DFT results

optB88-vdW run on triclinic ScInBrI3 (space group #1), cell parameters taken from AuScBrI3 finished: calculated VBM–CBM gap = 1.18 eV
DD-r2SCANH run on triclinic CH7Al3O (space group #2) finished: calculated VBM–CBM gap = 4.14 eV
HSE06 hybrid DFT run on chalcopyrite AgAlSe2 (space group I-42d) finished: calculated VBM–CBM gap = 2.35 eV [experiment: band gap 2.55 eV (chalcopyrite)]
HSE06+D3(BJ) run on C4Br6 (space group C2/m) finished: calculated VBM–CBM gap = 4.45 eV
HSE06 hybrid DFT run on Ni4S (space group P-421c) finished: calculated VBM–CBM gap = 0.00 eV
HSE06 hybrid DFT run on orthorhombic CuLi7 (space group #65), +3% [010]/[100] shear strain (remark: doubtful: it relaxed to a cell whose proportions differ from the given one's by over 8%) finished: calculated VBM–CBM gap = 0.00 eV
r2SCAN meta-GGA run on CdPt5Pd2 (space group I4/mmm), +5.4% shear strain between [001] and [100] finished: calculated VBM–CBM gap = 0.00 eV
HSE06 hybrid DFT run on hexagonal GaAlCu2O4 (space group #187) finished: calculated VBM–CBM gap = 2.77 eV [experiment: CuAl0.5Ga0.5O2 (alloy, R-3m): band gap 2.84 eV (optical absorption)]
HISS run on C4H14I2CoN2O6 (space group P21/c) finished: calculated VBM–CBM gap = 5.20 eV
r2SCAN meta-GGA run on orthorhombic Pt3Mo (space group #47) finished: calculated VBM–CBM gap = 0.00 eV
rev-vdW-DF2 run on trigonal Ti3S4Te2 (space group #156) finished: calculated VBM–CBM gap = 0.00 eV
DFT-LDA run on monoclinic Tl3K3H4F2 (space group #5), cell parameters taken from Cs3K3H4F2 finished: calculated VBM–CBM gap = 0.41 eV
HSE06 hybrid DFT run on trigonal Cu2UP2 (space group #164), biaxial ε_∥ = +2.25%, (10-10) plane finished: calculated VBM–CBM gap = 0.00 eV
r2SCAN meta-GGA run on monoclinic PbZn4GeO8 (space group #12) finished: calculated VBM–CBM gap = 0.93 eV
r2SCAN meta-GGA run on orthorhombic Bi2Fr9Sb (space group #71) finished: calculated VBM–CBM gap = 0.22 eV
HSE06 hybrid DFT run on rhombohedral Mo3Cr3Ge2 (space group #155) finished: calculated VBM–CBM gap = 0.00 eV
HSE06 hybrid DFT run on orthorhombic AuK4H3 (space group #69) finished: calculated VBM–CBM gap = 2.79 eV
DFT-LDA run on tetragonal TlNa2PS4 (space group #121) finished: calculated VBM–CBM gap = 2.43 eV
HSE06 hybrid DFT run on cubic Ni2SiS4 (space group #227) finished: calculated VBM–CBM gap = 0.00 eV
LC-ωPBE run on bcc sulfur hexafluoride (space group #229), at 4 GPa finished: calculated VBM–CBM gap = 15.44 eV
PBEsol+DMFT run on Y5Ti3N8 (space group R-3m), +1.6% uniaxial strain along [1-100] finished: calculated VBM–CBM gap = 0.00 eV
AK13 run on rhombohedral Zn2HgPb2Te5 (space group #160) finished: calculated VBM–CBM gap = 1.09 eV
HSE06 hybrid DFT run on tetragonal Ga3Cu4MgCa2 (space group #115) finished: calculated VBM–CBM gap = 0.00 eV
HSE06 hybrid DFT run on cubic tin telluride (space group #221) finished: calculated VBM–CBM gap = 0.00 eV [experiment: SnTe (rock salt, Fm-3m): band gap 0.18 eV]